Simulation summary

CdZn<sub>2</sub>Te<sub>3</sub> [P3m1, no. 156] was studied in PET-OMAD-S (machine-learned potential), where its incompressibility equals 45 GPa.
ordered HgTe<sub>0.75</sub>Se<sub>0.25</sub> [P-43m, no. 215] was studied in LDA, where its incompressibility equals 49 GPa.
Ti2W2Cu [Cm] was studied in MACE-MPA-0 (machine-learned potential), where its incompressibility equals 148 GPa.
Within MACE-MPA-0 (machine-learned potential), RuNiCu<sub>2</sub> [R3m, no. 160] is found to have an incompressibility of 176 GPa.
Within LDA, β-GeTe is found to have an incompressibility of 60 GPa. When GeTe (R3m) is measured, the bulk modulus is 36.7 GPa (resonant ultrasound spectroscopy at room temperature).
Within Stillinger-Weber (force field), ordered Hg<sub>0.5</sub>Cd<sub>0.5</sub>Te [R3m, no. 160] is found to have an incompressibility of 42 GPa.
Cu<sub>5</sub>S<sub>2</sub>Se<sub>2</sub>Te [R3m, no. 160] was studied in PET-OMat-S (machine-learned potential), where its incompressibility equals 72 GPa.
CoCuSi<sub>2</sub> [Pmc2<sub>1</sub>, no. 26] was studied in GGA-PBEsol, where its incompressibility equals 168 GPa.
Within MACE-MPA-0 (machine-learned potential), TaCrN<sub>2</sub> [P3m1, no. 156] is found to have an incompressibility of 210 GPa.
Within GGA-PBE, Sc<sub>2</sub>InAlN<sub>4</sub> [P2/m, no. 10] is found to have an incompressibility of 197 GPa.
Within GFN1-xTB (tight binding), In<sub>6</sub>P<sub>5</sub>As [P3m1, no. 156] is found to have an incompressibility of 65 GPa.
Al [Fm-3m] was studied in EAM (force field), where its incompressibility equals 78 GPa. When it is measured, the bulk modulus is 70 GPa (approximate).
Within PET-OMat-S (machine-learned potential), Ga<sub>5</sub>Al<sub>5</sub>C<sub>6</sub>N<sub>2</sub> [P3m1, no. 156] is found to have an incompressibility of 145 GPa.
BiSbSeTe<sub>2</sub> [P2<sub>1</sub>/m, no. 11] was studied in SevenNet-0+D3(BJ) (machine-learned potential), where its incompressibility equals 39 GPa.
HfSe<sub>2</sub> [P-3m1, no. 164] (on the lattice of HfS2) was studied in PBE+D3(BJ), where its incompressibility equals 70 GPa.
RuNiAl2 [Fm-3m] was studied in GGA-PBEsol, where its incompressibility equals 196 GPa.